Formula  Space group  System  expt.  Theory  Result
AlGa₃In₂N₆  P3m1  substitutional P on the N site (site 6 of 6), 1/24 substitution  -  MACE-MPA-0 (machine-learned potential)  substitution energy E_sub 1.86 eV
BrCl₃N₄Zr₄  -  neutral Cl vacancy defect (site 1 of 2) in a sheet, supercell size: 36 atoms  -  r2SCAN+D3(BJ)  electron affinity 4.46 eV
wurtzite gallium monoarsenide  -  neutral As vacancy defect, supercell size: 36 atoms  -  DFT-PBEsol  mean radial displacement of the defect's first coordination shell (positive outward) -0.197 Å; max. displacement of host atoms 0.379 Å
rock-salt LaSe  Fm-3m  neutral La interstitial, 32-atom cell, Se-rich  -  PET-OMat-S (machine-learned potential)  ΔEf 8.99 eV
Ni₄Pd (101̄1) surface  R3̄m  t_film = 4.5 Å  -  DFT-r2SCAN  N(E) within ~0.2 eV of EF 0.851 states/eV per atom; spin polarization near EF -64.70 %; largest on-site spin moment 1.051 μB
AlInN₂  I4̄2d  substitutional Sn on the In site, 1/8 substitution  -  DFT-r2SCAN  substitution energy E_sub 1.39 eV
C₃Nb₂Ti  C2/m  substitutional Cl on the C site (site 1 of 2), 1/15 substitution  -  PET-OMat-S (machine-learned potential)  substitution energy E_sub 1.26 eV
ε-Fe2N-type tungsten hemicarbide  -  substitutional S on the C site (site 1 of 2), 1/9 substitution  -  AM05  N(E) within ~0.4 eV of EF 0.468 states/eV per atom
vaesite (nickel disulphide)  -  -  a = 5.675 Å (synchrotron powder XRD)  DFT-PBEsol  lattice parameter a 5.520 Å
Al₃Rh (110) surface  P4/mmm  t_film = 8.1 Å  -  DFT (LDA)  N(E) within ~0.2 eV of EF 0.566 states/eV per atom
HfZr₃ (0001) surface  P6₃/mmc  t_film = 7.6 Å  -  DFT-PBEsol  E_surf 1.80 J/m^2
CuCrO2  C2/m  Ti substituting for Cr, 1 in 8  -  DFT-PBEsol  net spin magnetic moment per cell 2.054 μB; largest on-site spin moment 2.666 μB